First-principles data

* MnF<sub>2</sub> (Pa-3, cubic): DFT-PBE highest magnetic moment on any atom 4.20 Bohr magnetons, net magnetization 0.00 T, energy change from FM to the most stable non-FM ordering -41.2 meV per magnetic atom; vs measured: MnF2 (rutile, P42/mnm): ordered moment = 5 μB (for Mn)
* Tl5Ni2Cl9 (C2/m): r2SCAN+U highest magnetic moment on any atom 1.65 Bohr magnetons, net magnetization 0.00 T, energy change from FM to the most stable non-FM ordering -8.8 meV per magnetic atom
* NaMnMoN<sub>3</sub> (Cc, monoclinic): DFT-r2SCAN highest magnetic moment on any atom 3.64 Bohr magnetons, net magnetization 0.00 T, energy change from FM to the most stable non-FM ordering -110 meV per magnetic atom
* ZrCr2H2 (I-4): DFT-PBE highest magnetic moment on any atom 0.99 Bohr magnetons, net magnetization 0.00 T, modulus of the electron spin polarization P(E<sub>F</sub>) 0.0 %, energy change from FM to the most stable non-FM ordering -13 meV per magnetic atom
* Li<sub>2</sub>Fe<sub>4</sub>S<sub>7</sub> (P1, triclinic): DFT-PBEsol highest magnetic moment on any atom 2.67 Bohr magnetons, net magnetization 0.00 T
* Mn<sub>2</sub>O<sub>3</sub> (C2/c, monoclinic): r2SCAN+U+rVV10 highest magnetic moment on any atom 3.28 Bohr magnetons, energy change from FM to the most stable non-FM ordering -16.9 meV per magnetic atom; vs measured: Mn2O3 (Pbca): ordered moment = 3.1 μB (for Mn, 2 K, neutron powder diffraction)
* Sr<sub>2</sub>CuO<sub>2</sub>Br<sub>2</sub> (I4/mmm, tetragonal): DFT-r2SCAN highest magnetic moment on any atom 0.50 Bohr magnetons, net magnetization 0.00 T, energy change from FM to the most stable non-FM ordering -78 meV per magnetic atom
* Li<sub>7</sub>Mn<sub>3</sub>P<sub>5</sub> (C2, monoclinic): DFT-r2SCAN highest magnetic moment on any atom 3.92 Bohr magnetons, net magnetization 0.62 T, modulus of the electron spin polarization P(E<sub>F</sub>) 100 %, energy change from FM to the most stable non-FM ordering 10 meV per magnetic atom
* MnAl<sub>3</sub>O<sub>6</sub> (P-1, triclinic): DFT-PBE highest magnetic moment on any atom 3.19 Bohr magnetons, net magnetization 0.00 T, energy change from FM to the most stable non-FM ordering -10 meV per magnetic atom
* YScNiSi<sub>2</sub> (C2/m, monoclinic): DFT-r2SCAN highest magnetic moment on any atom 0.23 Bohr magnetons, net magnetization 0.08 T, modulus of the electron spin polarization P(E<sub>F</sub>) 39 %, energy change from FM to the most stable non-FM ordering 5 meV per magnetic atom
* FeP2O4F4 (C2): r2SCAN+U highest magnetic moment on any atom 3.42 Bohr magnetons, net magnetization 0.00 T, energy change from FM to the most stable non-FM ordering -1 meV per magnetic atom
* Ba<sub>3</sub>BiFe<sub>2</sub>O<sub>9</sub> (Pnnm, orthorhombic): r2SCAN+U (remark: the magnetic order is undecided) highest magnetic moment on any atom 3.84 Bohr magnetons, net magnetization 0.05 T, modulus of the electron spin polarization P(E<sub>F</sub>) 85 %
* La<sub>3</sub>RuO<sub>4</sub>N<sub>2</sub> (Pc, monoclinic): DFT-r2SCAN highest magnetic moment on any atom 1.25 Bohr magnetons, net magnetization 0.00 T, energy change from FM to the most stable non-FM ordering -26 meV per magnetic atom
* FeBr<sub>3</sub> (R-3c, rhombohedral): r2SCAN+U+rVV10 highest magnetic moment on any atom 3.94 Bohr magnetons, net magnetization 0.00 T, energy change from FM to the most stable non-FM ordering -127.8 meV per magnetic atom; vs measured: FeBr3 (R-3): ordered moment = 4.9 μB (single crystal, for Fe, 4.8 K, single-crystal neutron diffraction)
* Ag<sub>2</sub>CrF<sub>6</sub> (P4<sub>2</sub>/mnm, tetragonal): r2SCAN+U highest magnetic moment on any atom 2.26 Bohr magnetons, net magnetization 0.18 T, modulus of the electron spin polarization P(E<sub>F</sub>) 100 %, energy change from FM to the most stable non-FM ordering 39 meV per magnetic atom
* YCo2In (Pmma): DFT-r2SCAN (remark: the magnetic order is undecided) highest magnetic moment on any atom 1.92 Bohr magnetons, net magnetization 0.00 T, modulus of the electron spin polarization P(E<sub>F</sub>) 0.0 %, energy change from FM to the most stable non-FM ordering -2.3 meV per magnetic atom
* K<sub>4</sub>Cr<sub>5</sub>O<sub>10</sub> (R-3m, rhombohedral): DFT-r2SCAN (remark: the magnetic order is undecided) highest magnetic moment on any atom 2.47 Bohr magnetons, net magnetization 0.10 T, modulus of the electron spin polarization P(E<sub>F</sub>) 58 %, energy change from FM to the most stable non-FM ordering 0.0 meV per magnetic atom
* CeNb3O9 (Pmmm): DFT-r2SCAN (remark: the magnetic order is undecided) highest magnetic moment on any atom 0.89 Bohr magnetons, net magnetization 0.00 T, modulus of the electron spin polarization P(E<sub>F</sub>) 0.0 %, energy change from FM to the most stable non-FM ordering -3 meV per magnetic atom
* Eu<sub>2</sub>GdTaO<sub>6</sub> (P2<sub>1</sub>/c, monoclinic): DFT-PBE highest magnetic moment on any atom 6.69 Bohr magnetons, net magnetization 0.57 T, energy change from FM to the most stable non-FM ordering -18 meV per magnetic atom
* NaMn7O12 (Im-3): DFT-r2SCAN highest magnetic moment on any atom 3.33 Bohr magnetons, net magnetization 1.56 T, modulus of the electron spin polarization P(E<sub>F</sub>) 100 %
* Rb<sub>2</sub>CuFeF<sub>6</sub> (I4/mmm, tetragonal): r2SCAN+U (remark: the magnetic order is undecided) highest magnetic moment on any atom 3.36 Bohr magnetons, net magnetization 0.00 T, energy change from FM to the most stable non-FM ordering 0.0 meV per magnetic atom
* MnAl<sub>2</sub>O(BO<sub>3</sub>)<sub>2</sub> (R-3, rhombohedral): r2SCAN+U highest magnetic moment on any atom 4.34 Bohr magnetons, net magnetization 0.40 T, energy change from FM to the most stable non-FM ordering 0.0 meV per magnetic atom
* NiIr (P6<sub>3</sub>/mmc, hexagonal): DFT-r2SCAN highest magnetic moment on any atom 0.92 Bohr magnetons, net magnetization 0.66 T, modulus of the electron spin polarization P(E<sub>F</sub>) 27 %, energy change from FM to the most stable non-FM ordering 35.6 meV per magnetic atom
* EuMgRuH6 (F-43m): DFT-r2SCAN highest magnetic moment on any atom 6.64 Bohr magnetons, net magnetization 0.92 T, energy change from FM to the most stable non-FM ordering 4 meV per magnetic atom